α-V2O5, atomically thin sheet, number of layers: 1
functional: r2SCAN+rVV10
cleavage energy Ecl: 0.47 J/m2

VCrCl6 (R3)
functional: DFT-PBE
maximum spin magnetic moment on a single atom: 2.729 Bohr magnetons

WOs2Al (Fm-3m), Ge_Al defect, site fraction 1/8
functional: optB86b-vdW
remark: doubtful
density of states within about 0.4 eV of the Fermi energy: 0.607 states/eV per atom

Sn2Pt2Se5S3, sheet
functional: DFT-PBE
remark: doubtful: the reference from which the result counts may be unsound
VBM depth below vacuum: 5.33 eV

CsCaH3 (R-3m), v_Ca[0] defect, -1% biaxial strain in the (111) plane of the ordered structure, 45-atom supercell
functional: PW91
net spin magnetisation per cell: 2 Bohr magnetons
maximum spin magnetic moment on a single atom: 0.183 Bohr magnetons

Hg2ZnSTe2 (Imm2)
functional: SevenNet-0 (machine-learned potential)
mean atomic volume: 30.9 Å³ per atom

ZrSiO4(100) surface (I-4m2), film 9.3 angstroms in thickness
functional: HSE06@PBE
VBM depth below vacuum: 6.64 eV

NbSe2 (P63/mmc), atomically thin sheet, number of layers: 1
functional: DFT (r2SCAN)
vacuum work function: 5.64 eV
experiment: NbSe2 (P63/mmc): work function = 5.9 eV

Mg2SnZn3S3Se3 (P31m)
functional: HSE06@PBE
calculated energy gap: 1.43 eV

GaAl3(100) surface (P21/m), film 19.9 angstroms in thickness
functional: PBEsol+D3(BJ)
remark: doubtful: it includes the strain energy of another functional's geometry
surface energy per unit area: 1.26 J/m2

NbWS3Se (P3m1), O_i[0] defect, simulation box of 24 atoms
functional: GFN1-xTB (tight binding)
density of states within about 0.4 eV of the Fermi energy: 0.338 states/eV per atom

PbZnO2 (P4mm), atomically thin sheet, number of layers: 1
functional: DFT-PBE
remark: doubtful
electron affinity: 2.48 eV